Calculated properties

We ran HSE06 hybrid DFT on CdHgO6Zn4 (P3m1) and found that its calculated energy gap is 0.39 eV. When Mn5Ni (P-62m) is calculated with GGA-PBEsol, the C33 is 567.2 GPa, the C44 is 134.0 GPa, the Hill-averaged Poisson ratio is 0.310, the polycrystalline P-wave velocity is 7.304 km/s, the vt (polycrystal) is 3.834 km/s and the Debye temperature from elastic constants is 587.4 K. When Hf4NbSe6Te6W (P1) is calculated with vdW-DF, the near-Fermi-level density of states (DOS, window half-width ≈ 0.4 eV) is 0.399 states/eV per atom. We ran SCAN+rVV10 on L10 CoPt (P4/mmm) and found that its mean atomic volume is 12.9 A^3/atom. In experiments on CoPt (P4/mmm), the volume is 13.34 Å³/atom (diffraction).